Computed values

Calculations on Ni3CoSi8 (space group Pmmm, #47) with DFT-PBEsol yield an a-axis lattice constant of 3.793 Å, a length of lattice vector b of 5.341 Å and a c lattice constant of 7.583 Å.
With DFT-r2SCAN, we obtain for a gallium-for-aluminum substitution (GaAl) in AlNaSi (space group P4/nmm, #129) (1 in 8) an a-axis lattice constant of 4.110 Å, a c lattice constant of 7.303 Å, a mean dopant–neighbour distance over the 4 closest atoms of 2.566 Å and a per-atom volume change ΔV/V0 of 0.137 %.
With DFT-PBE, we obtain for NiAsSe (space group P213) an a-axis lattice constant of 5.879 Å. As measured, it has a = 5.845 Å.
Calculations on Fe2MoB4 (space group Immm, #71) with DFT-PBEsol yield an a-axis lattice constant of 2.960 Å, a length of lattice vector b of 3.059 Å and a c lattice constant of 12.49 Å. Experiment gives it a = 2.987, b = 3.097, c = 12.75 Å (single crystal, 293 K, single-crystal X-ray diffraction, on the paper's own axes).
Calculations on a zinc-for-aluminum substitution (ZnAl) in AlGaB3N5 (space group R3m, #160) (1 in 4) with DFT-PBEsol yield an a-axis lattice constant of 2.782 Å, a c lattice constant of 34.94 Å, a mean dopant–neighbour distance over the 4 closest atoms of 1.902 Å and a per-atom volume change ΔV/V0 of -0.287 %.
Calculations on Zn3Mg4O7 (space group C2/m, #12) with DFT-r2SCAN yield an a-axis lattice constant of 9.482 Å, a length of lattice vector b of 4.227 Å, a c lattice constant of 6.687 Å, a volumetric mass density of 5.071 g/cm^3, a mean nearest-neighbor separation of 2.099 Å and a ∠(a, c) of the conventional cell of 97.94 deg.
Calculations on Sn2Mo (space group P6222, #180) with DFT-r2SCAN yield an a-axis lattice constant of 5.211 Å, a c lattice constant of 7.448 Å, a volumetric mass density of 9.481 g/cm^3, a mean nearest-neighbor separation of 2.897 Å and an avg. distance from Mo to its 10 NNs of 2.964 Å.
Calculations on Hg substituting for Li in ferroelectric LiTaO3 (space group R3c) (1 in 8) with DFT-PBEsol yield an a-axis lattice constant of 5.259 Å, a c lattice constant of 13.79 Å, a mean dopant–neighbour distance over the 6 closest atoms of 2.552 Å and a per-atom volume change ΔV/V0 of 4.603 %.
Calculations on TiSe (space group Pnma) with DFT-PBEsol yield an a-axis lattice constant of 6.404 Å, a length of lattice vector b of 3.409 Å, a c lattice constant of 6.175 Å, a volumetric mass density of 6.251 g/cm^3, a mean nearest-neighbor separation of 2.514 Å and a shortest interatomic distance of 2.514 Å. Measurements on it find a = 6.462, b = 3.494, c = 6.222 Å (X-ray diffraction, on the paper's own axes).
With DFT-PBE, we obtain for ordered Nb0.5Ta0.5C (space group P4/mmm, #123) an a-axis lattice constant of 3.168 Å and a c lattice constant of 4.481 Å.
Calculations on ordered NiGe0.5Si0.5 (space group P21, #4) with DFT-PBEsol yield an a-axis lattice constant of 4.586 Å, a length of lattice vector b of 4.525 Å, a c lattice constant of 4.599 Å, a volumetric mass density of 7.592 g/cm^3, a mean nearest-neighbor separation of 2.362 Å and a ∠(a, c) of the conventional cell of 91.32 deg.
Calculations on an aluminum-for-silicon substitution (AlSi) (site 1 of 5) in 15R-carborundum (space group R3m, #160) (1 in 20) with DFT-PBEsol yield an a-axis lattice constant of 3.084 Å, a c lattice constant of 38.00 Å, a mean dopant–neighbour distance over the 4 closest atoms of 1.977 Å and a per-atom volume change ΔV/V0 of 0.809 %.
Calculations on a nickel-for-platinum substitution (NiPt) in AgPt (space group P-6m2, #187) (8.33% Ni) with DFT-PBE yield an a-axis lattice constant of 2.797 Å, a c lattice constant of 4.803 Å, a mean dopant–neighbour distance over the 12 closest atoms of 2.816 Å and a per-atom volume change ΔV/V0 of -1.121 %.
With PBE+D3(BJ), we obtain for ordered GaSe0.75S0.25 (space group P3m1, #156) an a-axis lattice constant of 3.737 Å and a c lattice constant of 15.72 Å.
Calculations on ordered HfS0.25Se1.5Te0.25 (space group Pm, #6) with PBE+D3(BJ) yield an a-axis lattice constant of 6.447 Å, a length of lattice vector b of 3.714 Å and a c lattice constant of 12.31 Å.
Calculations on Cd3S2Se (space group P3m1) with DFT-PBE yield an a-axis lattice constant of 4.244 Å, a c lattice constant of 10.41 Å, a volumetric mass density of 4.912 g/cm^3, a mean nearest-neighbor separation of 2.578 Å and a shortest interatomic distance of 2.558 Å.
With PBE+D3(BJ), we obtain for a phosphorus-for-selenium substitution (PSe) (next to 1 Mo and 2 W) in MoW2TaSe8 (space group Pmm2, #25) (1 in 16) an a-axis lattice constant of 3.320 Å, a length of lattice vector b of 12.50 Å, a c lattice constant of 5.750 Å, a mean dopant–neighbour distance over the 3 closest atoms of 2.416 Å and a per-atom volume change ΔV/V0 of -1.259 %.
Calculations on a lanthanum-for-thorium substitution (LaTh) in α-thorium(IV) silicate (1 in 8) with DFT-r2SCAN yield an a-axis lattice constant of 7.158 Å, a c lattice constant of 6.352 Å, a mean dopant–neighbour distance over the 8 closest atoms of 2.482 Å and a per-atom volume change ΔV/V0 of 0.570 %.
Calculations on an arsenic-for-selenium substitution (AsSe) (site 3 of 3) in SnSSe (space group Cm, #8) (12.5% As) with DFT-PBE yield an a-axis lattice constant of 13.20 Å, a length of lattice vector b of 7.523 Å, a c lattice constant of 7.696 Å, a mean dopant–neighbour distance over the 3 closest atoms of 2.752 Å and a per-atom volume change ΔV/V0 of -0.292 %.
Calculations on GeSi11 (space group P1, #1) with DFT-PBE yield an a-axis lattice constant of 5.497 Å, a length of lattice vector b of 6.732 Å and a c lattice constant of 7.773 Å.
Calculations on a bismuth-for-tin substitution (BiSn) in CdSnP2 (cadmium tin diphosphide) (space group R3m, #160) (1 in 7) with DFT-PBE yield an a-axis lattice constant of 4.251 Å, a c lattice constant of 20.57 Å, a mean dopant–neighbour distance over the 4 closest atoms of 2.792 Å and a per-atom volume change ΔV/V0 of 1.230 %.
Calculations on NiNbSi (space group F-43m, #216) with DFT-PBE yield an a-axis lattice constant of 5.668 Å, a volumetric mass density of 6.553 g/cm^3, a mean nearest-neighbor separation of 2.454 Å and a shortest interatomic distance of 2.454 Å.
With DFT-r2SCAN, we obtain for N substituting for O in KTaO3 (space group Pm-3m) (16.7% N) an a-axis lattice constant of 4.020 Å, a mean dopant–neighbour distance over the 2 closest atoms of 2.053 Å and a per-atom volume change ΔV/V0 of 2.263 %.
Calculations on ordered SnS1.4Se0.6 (space group Cm, #8) with PBE+D3(BJ) yield an a-axis lattice constant of 32.18 Å, a length of lattice vector b of 3.721 Å, a c lattice constant of 5.886 Å, a volumetric mass density of 4.971 g/cm^3, a mean nearest-neighbor separation of 2.610 Å and a ∠(a, c) of the conventional cell of 90.34 deg.
With DFT-PBEsol, we obtain for a (100) film of LaSbTe (about 9 Å thick (on the ordered crystal's own axes)) an a-axis lattice constant of 4.362 Å, a length of lattice vector b of 9.477 Å, a mean nearest-neighbor separation of 3.036 Å and a thickness d from the bottommost to the topmost atom of 7.157 Å.
Calculations on a gallium-for-tungsten substitution (GaW) in TaWSe3Te (space group P3m1, #156) (1 in 4) with rev-vdW-DF2 yield an a-axis lattice constant of 3.485 Å, a c lattice constant of 13.16 Å, a mean dopant–neighbour distance over the 6 closest atoms of 2.757 Å and a per-atom volume change ΔV/V0 of 2.765 %.
With DFT (LDA), we obtain for SnMg2Li (space group Cm, #8) an a-axis lattice constant of 10.89 Å, a length of lattice vector b of 3.334 Å, a c lattice constant of 5.143 Å, a volumetric mass density of 3.498 g/cm^3, a mean nearest-neighbor separation of 2.965 Å and a ∠(a, c) of the conventional cell of 117.6 deg.
With DFT-PBEsol, we obtain for a tantalum-for-tungsten substitution (TaW) (site 2 of 3) in ordered W0.75Mo0.25O3 (space group P4, #75) (1 in 6) an a-axis lattice constant of 5.348 Å, a c lattice constant of 7.862 Å and a mean dopant–neighbour distance over the 5 closest atoms of 1.929 Å.
With DFT-r2SCAN, we obtain for a manganese-for-aluminum substitution (MnAl) in TlAlS2 (space group P63/mmc, #194) (1 in 8) an a-axis lattice constant of 3.579 Å, a c lattice constant of 14.98 Å, a mean dopant–neighbour distance over the 6 closest atoms of 2.473 Å and a per-atom volume change ΔV/V0 of 0.279 %.
Calculations on ordered Na0.5K0.5Cl (space group R-3m, #166) with DFT-PBE yield an a-axis lattice constant of 4.253 Å and a c lattice constant of 21.08 Å.
Calculations on Ti2Si3C5 (space group Cm, #8) with DFT-PBEsol yield an a-axis lattice constant of 10.45 Å, a length of lattice vector b of 3.147 Å and a c lattice constant of 7.853 Å.
With DFT-PBE, we obtain for Mo4Ti (space group Fmmm, #69) an a-axis lattice constant of 3.157 Å, a length of lattice vector b of 4.515 Å, a c lattice constant of 22.26 Å, a volumetric mass density of 9.039 g/cm^3, a mean nearest-neighbor separation of 2.721 Å and a shortest interatomic distance of 2.716 Å.